Simulation summary

Task: estimate the r2SCAN result for Mn3Sn in P63/mmc.
Answer: calculated VBM–CBM gap 0.00 eV
As measured, Mn3Sn (P63/mmc) has a band gap of 0 eV (a metal, no gap).

Q: What does PBEsol give for trigonal Ge₃STe₂ in P3̄m1 (remark: doubtful: it includes the strain energy of another functional's geometry)?
A: The formation enthalpy is -0.13 eV per atom.

Task: estimate the PBE result for rhombohedral Ge₉Sn in R3m (remark: doubtful).
Answer: mean density of states in a window of roughly ±0.2 eV centred on EF 0.054 states/eV per atom

Q: What does LDA give for a sheet of HfZrSe2Te2?
A: The work function φ is 5.06 eV.

Q: What does PBEsol give for a 2D sheet of Al₂SSe (+1.5% biaxial strain in its plane)?
A: The strain-induced change in total energy is 3.914 meV atom⁻¹ and the average in-plane stress σ2D (+ tensile, − compressive) is 1.424 N/m.

Task: estimate the PET-MAD-S 1.6 (machine-learned potential) result for Ti4V3MoN4 in Pmm2 (+3% biaxial strain in the (010) plane).
Answer: strain-induced change in total energy 28.68 meV atom⁻¹ and average in-plane stress (tensile positive) 12.38 GPa

Q: What does PBEsol give for monoclinic IrNi₂PtSi₄ in Pm?
A: The volumetric mass density is 9.641 g/cm3, the mean nearest-neighbor separation is 2.345 angstrom, the cell parameter a is 5.277 angstrom, the unit-cell edge length b is 3.473 angstrom, the lattice constant c is 5.799 angstrom and the cell angle beta (conventional cell) is 90.27 °.

Task: estimate the PBE result for tetragonal Ba₂O₉SrTi₃ in P4/mmm (+0.5% uniaxial strain along [001]).
Answer: strain-induced change in total energy 0.242 meV atom⁻¹ and σ (uniaxial, tension positive) 1.162 GPa

Task: estimate the PET-OMAD-S (machine-learned potential) result for cubic CdI₈Na₆ in Fm3̄m.
Answer: wavenumber of the lowest-lying optical phonon at the Brillouin zone centre (negative if imaginary) 35.98 cm^-1

Task: estimate the GLLB-SC result for monoclinic Al₂GaInP₄ in Pm.
Answer: directional harmonic mean hole mass ⟨1/mh*⟩⁻¹ 0.444 m_0

Q: What does PBEsol give for monoclinic Ga₄O₈Si in C2/m?
A: The conduction-band effective mass is 0.29 m_0.

Task: estimate the r2SCAN result for orthorhombic chromium(III) tantalate (CrTaO₄) in Cmmm (-2% biaxial strain in the (001) plane).
Answer: total magnetic moment per atom 0.50 μB per atom

Q: What does PET-OMat-S (machine-learned potential) give for trigonal AlGa₂InP₄ in P3m1 (P3m1 order with 30% unlike pairs)?
A: The formation enthalpy is -0.40 eV per atom.

Task: estimate the SevenNet-l3i5 (machine-learned potential) result for CoPtNi2Si4 in Pm (remark: without LO-TO splitting).
Answer: ω_max(Γ) 383 cm^-1

Q: What does PBEsol give for Cr2GaC MAX phase in P63/mmc (+1.5% uniaxial strain along [1-100])?
A: The mean density of states in a window of roughly ±0.2 eV centred on EF is 0.861 states/eV per atom, the strain-induced change in total energy is 2.042 meV atom⁻¹ and the σ (uniaxial, tension positive) is 4.186 GPa.

Task: estimate the PBEsol result for CTi2O6 in C2.
Answer: volumetric mass density 2.800 g/cm3, mean nearest-neighbor separation 1.564 angstrom, cell parameter a 8.257 angstrom, unit-cell edge length b 5.403 angstrom, lattice constant c 5.426 angstrom and cell angle beta (conventional cell) 93.47 °

Task: estimate the revPBE result for cubic rhenium ditelluride (ReTe₂) in Pa3̄ (remark: doubtful: it includes the strain energy of another functional's geometry).
Answer: energy relative to the 2H phase 72.08 meV atom⁻¹

Task: estimate the PBEsol result for tetragonal O₆Pb₂SnTi in P4mm.
Answer: volumetric mass density 8.540 g/cm3, mean nearest-neighbor separation 2.047 angstrom, cell parameter a 5.614 angstrom, lattice constant c 4.176 angstrom and avg. NN distance at the Sn site (6 neighbors) 2.066 angstrom

Task: estimate the MACE-MPA-0 (machine-learned potential) result for tetragonal Co₂PdRuSi₈ in P4/mmm.
Answer: wavenumber of the lowest-lying optical phonon at the Brillouin zone centre (negative if imaginary) 82.74 cm^-1

Q: What does rigid-ion Morse (force field) give for monoclinic GeO₄Sn in P2/c (+1% biaxial strain in the (001) plane)?
A: The cell volume per atom is 10.7 Å³ per atom.

Task: estimate the PET-OMAD-S+D3(BJ) (machine-learned potential) result for 3R-WS2 in R3m.
Answer: cell volume per atom 16.5 Å³ per atom
Measurements on it find a volume of 17.74 Å³/atom (diffraction).

Q: What does PBE give for MgZn3O4 in Pmm2 (remark: without LO-TO splitting)?
A: The ω_max(Γ) is 533 cm^-1.

Task: estimate the WC result for rhombohedral C₅Ti₂V₂W in R3̄m.
Answer: mean density of states in a window of roughly ±0.2 eV centred on EF 0.343 states/eV per atom

Task: estimate the r2SCAN result for rhombohedral GeO₈Ti₃ in R3m (+3.6% biaxial strain in the (0001) plane, other dimensions held).
Answer: calculated minimum direct band gap 3.678 eV

Q: What does PBE give for TaO2F in P4/mmm (-3.6% uniaxial strain along [001])?
A: The mean strain normal to the load axis is 0.146 %.

Task: estimate the PET-OMat-S (machine-learned potential) result for tetragonal AsMgNa in P4/nmm.
Answer: K0 32 GPa

Task: estimate the LDA result for monoclinic C₅Hf₆ in C2/m.
Answer: mean density of states in a window of roughly ±0.4 eV centred on EF 0.229 states/eV per atom

Task: estimate the PET-OMat-S (machine-learned potential) result for trigonal Fe₂MnNi₉ in P3̄m1.
Answer: K0 179 GPa

Task: estimate the r2SCAN result for rhombohedral TaW in R3̄m (remark: doubtful: it includes the strain energy of another functional's geometry).
Answer: formation enthalpy 0.44 eV per atom

Task: estimate the PBEsol result for cubic LaPdSn in F4̄3m.
Answer: K0 79 GPa

Q: What does TPSS give for RhSi in P21/c (remark: doubtful: the average over energy may be far from the value at the Fermi level itself, and can even change the other way)?
A: The mean density of states in a window of roughly ±0.2 eV centred on EF is 0.095 states/eV per atom.

Task: estimate the r2SCAN result for α-Ga₄GeO₈.
Answer: cell parameter a 12.25 angstrom, unit-cell edge length b 3.012 angstrom, lattice constant c 9.420 angstrom, volumetric mass density 5.603 g/cm3, mean nearest-neighbor separation 1.855 angstrom and cell angle beta (conventional cell) 125.1 °
Measurements on Ga4GeO8 (C2/m) find a = 12.169, b = 3.005, c = 9.414 Å (diffraction, on the paper's own axes).